Task: estimate the PET-MAD-S 1.6 (machine-learned potential) result for NaPb (P4/mmm).
Answer: lowest ω_opt(Γ) (< 0 if imaginary) 120.4 cm-1

Q: What does PET-MAD-S 1.6+D3(BJ) (machine-learned potential) give for Hg4Zn4S3Te5 (P3m1)?
A: The enthalpy of formation is -0.41 eV/atom.

Task: estimate the PET-MAD-S 1.6 (machine-learned potential) result for Ti2WMoAl12 (I4/mmm).
Answer: single-crystal elastic constant C44 101.1 GPa

Q: What does PBE give for CuFeRh2F12 (P-1)?
A: The maximum local spin moment is 3.792 Bohr magnetons.

Task: estimate the PBE result for Zr3TiSnAl3 (Pm).
Answer: enthalpy of formation -0.41 eV/atom

Q: What does r²SCAN give for HfWMo2N4 (P3m1) (7.5 GPa)?
A: The density of states N(E) averaged over approximately EF ± 0.2 eV is 0.336 states/eV per atom.

Measurements on Sn (diamond cubic (alpha-Sn), Fd-3m) find a highest zone-centre phonon of 198 cm⁻¹ (film, 300 K, Raman spectroscopy).
Task: estimate the GFN1-xTB (tight binding) result for diamond cubic Sn (remark: without LO-TO splitting).
Answer: highest-frequency Γ mode without LO–TO splitting 218 cm-1

Task: estimate the LDA result for TeI2 (P42/mnm).
Answer: volume 43.5 Å^3/atom